Within PBEsol+SOC, a neutral Ba vacancy (6-fold site) in Ba3SrTa2O9 (P63/m) (30-atom cell) is found to have a maximum local spin moment of 0.279 Bohr magnetons and a largest magnitude of the atomic orbital moment μL of 0.039 Bohr magnetons.
The (010) surface of FeBi2SnO6 (P21/c) (12.0 Å film) was studied in r2SCAN+rVV10, where its maximum local spin moment equals 3.484 Bohr magnetons.
Within vdW-DF2, trigonal AlMnTlF6 (P312, No. 149) is found to have a maximum local spin moment of 4.546 Bohr magnetons.
Experimentally, VYbO3 (Pnma) has an ordered moment of 1.37 μB (for V, 1.5 K, neutron powder diffraction). Within HSE12, orthorhombic perovskite VYbO3 is found to have a maximum local spin moment of 1.485 Bohr magnetons.
Within r2SCAN, a (1 0 0)-oriented tetragonal Fe2Na2OSe2 surface (I4/mmm, No. 139) (4.0 Å film) is found to have a maximum local spin moment of 3.387 Bohr magnetons.
W incorporated on the Si sublattice (4-fold site) in hexagonal BaSi4O9 (P-6c2, No. 188) (1 in 8) was studied in HSE06 (remark: doubtful), where its maximum local spin moment equals 0.973 Bohr magnetons.
Within r2SCAN+D3(BJ), CuAlF6 (R-3) is found to have a maximum local spin moment of 1.205 Bohr magnetons.
Within r2SCAN+rVV10, Mo incorporated on the P sublattice in monazite-type BiPO4 (1 in 4) (remark: doubtful: the result may have an error that comes from the set-up or the analysis) is found to have a maximum local spin moment of 0.486 Bohr magnetons.